Computed values

Crystal	Symmetry	Case	Functional	Remark	Result	expt.
copper zinc iodide Cu$_2$ZnI$_4$	P$\bar{4}$2m	-	LDA (VWN)	-	m$_e$* 0.20 m_e	-
SnGeSiO$_6$	P312	-	MACE-MPA-0+D3(BJ) (machine-learned potential)	-	E$_f$ -2.23 eV atom⁻¹	-
indium aluminum arsenide In$_2$AlAs$_3$	Imm2	-	r2SCAN	-	mean atomic volume 26.4 Å3/atom	-
alpha-Ga2O3	R-3c	+4.5% uniaxial strain along [1-100]	r2SCAN	-	mean atomic volume 9.8 Å3/atom	unstrained Ga2O3 (C2/m): volume 10.44 Å³/atom (273 K, diffraction)
Ti$_2$PtPdCu$_2$Al$_2$	P$\bar{4}$m2	-	PBEsol	-	mean atomic volume 14.1 Å3/atom	-
intermetallic MgRuGa	Pmmm	ε$_{biax}$ = +0.8% in the (100) plane	PBEsol+DMFT	-	largest long-lived d-shell local moment in the paramagnetic state 0.190 Bohr magnetons; max. d-shell μ$_{inst}$ 1.382 Bohr magnetons; quasiparticle mass enhancement factor m*/m$_b$ 1.262	-
Sn3ZnSe4	Amm2	on the lattice of Cd3ZnSe4	vdW-DF2	-	electronic density of states near the Fermi level (within about 0.2 eV) 0.278 states/eV per atom	-
strontium indium niobium oxide Sr$_2$InNbO$_6$	Fm$\bar{3}$m	-	r²SCAN+D3(BJ)-ATM	-	E$_f$ -2.90 eV atom⁻¹	-
V6Ga2C	Immm	-	PET-OMat-S (machine-learned potential)	without LO-TO splitting	highest-frequency Γ mode without LO–TO splitting 724 1/cm	-
Ca2LaS3	P-3m1	-	BLYP	-	lowest optical phonon frequency at Γ (imaginary shown as negative) 95.01 1/cm	-
intermetallic Ta$_5$W	P$\bar{1}$	-	EAM (force field)	-	Γ-point frequency of the computational cell's topmost phonon branch 177.3 1/cm	-
intermetallic TaAu$_2$	P6/mmm	-	r2SCAN	-	electronic density of states near the Fermi level (within about 0.2 eV) 0.291 states/eV per atom; Fermi velocity averaged over the Fermi surface 6.807 10⁵ m/s	-